Computed values

## tetragonal Mg2HgCdS4 in I-42m
HSE06 results
computed min. direct gap: 2.62 eV

## Y7ScO12 in C2/c
r2SCAN0 results
computed min. direct gap: 6.61 eV
crystal density: 4.96 g/cm³
energy above the lowest-energy combination of other phases: 15 meV/atom

## lithium niobate-type magnesium metagermanate
r2SCANh results
computed min. direct gap: 4.71 eV
computed energy gap including spin-orbit interaction: 4.62 eV
crystal density: 5.15 g/cm³
energy above the lowest-energy combination of other phases: 80 meV/atom
measured: MgGeO3 (Pbca): optical gap 5.68 eV (polycrystal, 295 K, diffuse reflectance); MgGeO3 (ilmenite, R-3): density 4.97 g/cm³

## MgZn3S4 in P-43m
HSE06 results
computed min. direct gap: 3.51 eV
crystal density: 3.51 g/cm³
energy above the lowest-energy combination of other phases: 14 meV/atom
measured: Zn0.75Mg0.25S (alloy, P63mc): band gap 3.95 eV (film, 300 K, optical transmission)

## trigonal CuScS2 in P3m1
r2SCANh results
computed min. direct gap: 2.47 eV
crystal density: 3.94 g/cm³
energy above the lowest-energy combination of other phases: -28 meV/atom
measured: smallest direct gap 2.3 eV (optical absorption)

## tetragonal NaAg2AsSe4 in I-42m
HSE06 results
computed min. direct gap: 1.41 eV

## monoclinic silver tellurite (Ag2TeO3) in P2_1/c
HSEsol results
computed min. direct gap: 3.31 eV
crystal density: 7.24 g/cm³
energy above the lowest-energy combination of other phases: 64 meV/atom

## Nb2Se9 in P-1
HSE06 results
computed min. direct gap: 1.52 eV